SrAs2S4 (space group P1)
functional: r2SCAN
density: 3.29 g/cm³
energy above competing phases: 51 meV/atom

Bi2Ca3O7 (space group Cmc21)
functional: r2SCAN
width of the clear window above the lowest plasmon: 0.97 eV
width of the hyperbolic range of photon energy: 0.32 eV
chroma C*: 9
lightness L*: 43
redness a*: -5
yellowness b*: -7

MnCaB2O5 (space group P21/c)
functional: Boltzmann equation in r2SCAN+U
share of the lattice thermal conductivity that is tunnelling between modes at 300 K by the Boltzmann equation in r2SCAN+U: 30.00 %
mean width of the phonons, as a share of their frequency, in r2SCAN+U at 300 K: 2.7 %

NpSb (space group P4/mmm)
functional: r2SCAN
net magnetic moment: 2.21 μB/atom

Ca3Al3TaSi2O14 (space group P321)
functional: r2SCAN
lattice thermal conductivity in its best direction at 300 K by the Boltzmann equation in r2SCAN: 1.93 W/(m K)

A15 Mo3Ge, (310) slab
functional: r2SCAN
work function: 4.35 eV

ferroelectric NbLiO3
functional: HSE06
theoretical least direct gap: 5.10 eV
theoretical band gap with spin-orbit coupling: 4.98 eV
lab value: smallest direct gap 3.8 eV (single crystal, optical absorption), band gap 4.19 eV (ultraviolet reflectivity)

HfBaN2 (space group P4/nmm)
functional: HSE06
theoretical least direct gap: 2.32 eV
theoretical band gap with spin-orbit coupling: 2.21 eV
lab value: smallest direct gap 2.18 eV (298 K, diffuse reflectance), band gap 2.17 eV (polycrystal, optical absorption edge)